Simulation summary

## BaSrHfSnO6 [F-43m, cubic]
DFT (PBE) results
remark: doubtful: it includes the strain energy of another functional's geometry
formation energy: -2.74 eV per atom

## hafnium molybdenum carbide (Hf5MoC4) [P-3m1, trigonal], at 2 GPa
DFT (PBEsol) results
lattice constant a: 3.213 Å
lattice constant c: 15.88 Å
density: 12.12 g/cm³
mean distance to the nearest neighbour: 2.196 Å
shortest distance from C to its first shell of neighbours: 2.170 Å
longest distance from C to its first shell of neighbours: 2.310 Å

## Hf4SnGeSi2O16 [P-4m2, tetragonal], +0.8% uniaxial strain along [001]
MACE-MPA-0 (machine-learned potential) results
energy relative to the unstrained cell: 0.747 meV/atom
uniaxial stress, positive in tension: 2.465 GPa

## tin carbide [P63mc, hexagonal]
DFT (PBE) results
density: 6.606 g/cm³
mean distance to the nearest neighbour: 2.200 Å
lattice constant a: 3.594 Å
lattice constant c: 11.75 Å
mean distance from the Sn site to its 4 nearest neighbours: 2.202 Å

## LiAlO2 [P41212], -0.8% biaxial strain in the (001) plane
rigid-ion Morse (force field) results
volume: 9.9 Å³ per atom
observed: unstrained LiAlO2 (P41212): volume = 10.43 Å³/atom (345 K, diffraction)

## Tl3Br2I [P-6m2, hexagonal], +0.5% uniaxial strain along [0001]
DFT (PBEsol) results
mean transverse strain: -0.189 %

## potassium yttrium hafnium oxide (KYHf2O6) [Amm2, orthorhombic]
HSEsol results
calculated smallest direct gap: 5.963 eV

## Cu2AuAl intermetallic [Fm-3m, cubic], at 5 GPa
DFT (PBEsol) results
volume: 13.2 Å³ per atom

## W2SeTe3 [C2/m, monoclinic]
DFT (LDA) results
calculated band gap: 0.64 eV

## cubic perovskite KMgF3 [Pm-3m]
RPBE results
remark: doubtful
hole mass (harmonic mean over directions): 2.916 m_e

## lutetium tantalate [P-4m2, tetragonal], at 20 GPa
HSE06@PBE results
calculated band gap: 4.42 eV

## ZrVW intermetallic [Imma, orthorhombic], -1% biaxial strain in the (001) plane
DFT (PBEsol) results
density of states within about 0.2 eV of the Fermi level: 1.089 states/eV per atom
energy relative to the unstrained cell: 2.368 meV/atom
mean in-plane stress, positive in tension: -2.274 GPa

## Cd2ZnTe3 [Cm]
DFT (PBE) results
shortest distance from Zn to its first shell of neighbours: 2.688 Å
longest distance from Zn to its first shell of neighbours: 2.743 Å

## nickel zinc telluride (NiZnTe2) [R3m, rhombohedral]
DFT (r2SCAN) results
density of states at the Fermi level: 0.707 states/eV per atom
mean Fermi velocity: 5.184 10⁵ m/s

## GeAs2S2Te2 [I-4m2, tetragonal]
vdW-DF-cx results
density of states within about 0.2 eV of the Fermi level: 0.378 states/eV per atom

## InGa2AsSb2 [P3m1, trigonal], +1.5% shear strain between [0001] and [1-100]
DFT (PBEsol) results
mean distance to the nearest neighbour: 2.616 Å
shortest distance from As to its first shell of neighbours: 2.582 Å
longest distance from As to its first shell of neighbours: 2.624 Å

## gallium aluminum arsenide (Ga3AlAs4) [P3m1, trigonal], +1.5% uniaxial strain along [0001], other dimensions held
GW (G0W0@PBE) results
calculated band gap: 1.23 eV
observed: Ga0.75Al0.25As (alloy, F-43m): band gap = 1.81 eV (film, 300 K, direct, reflectivity)

## MgCuZnO3 [P3m1], on the lattice of MgCdZnO3
HSE03 results
largest spin moment on one atom: 0.641 μB

## lead titanate [Pm-3m, cubic], on the lattice of PbHfO3
DFT (PBEsol) results
Poisson's ratio (Hill average): 0.233
longitudinal speed of sound in a polycrystal: 5.082 km/s
transverse speed of sound in a polycrystal: 2.998 km/s
elastic Debye temperature: 410.6 K
observed: unstrained PbTiO3 (tetragonal perovskite, P4mm): Poisson's ratio = 0.2; unstrained PbTiO3 (P4mm): Debye temperature = 337 K (polycrystal, calorimetric, specific heat)

## GeBi2Te4, sheet
hybrid DFT (HSE06) results
remark: doubtful
electron affinity: 4.65 eV

## lutetium scandium gallium nitride (LuScGaN3) [I4mm, tetragonal]
DFT (PBEsol) results
mean electron effective mass: 0.23 electron masses

## zirconium tantalum carbide (ZrTa2C3) [P21/m, monoclinic]
r²SCAN+SOC results
density of states within about 0.4 eV of the Fermi level: 0.275 states/eV per atom

## ScB5N6 [P-6m2, hexagonal]
PBE+D3(BJ) results
volume: 10.5 Å³ per atom

## In2SbAlN4 [I-4], on the lattice of In2GaAlN4
DFT (PBE) results
calculated band gap: 0.00 eV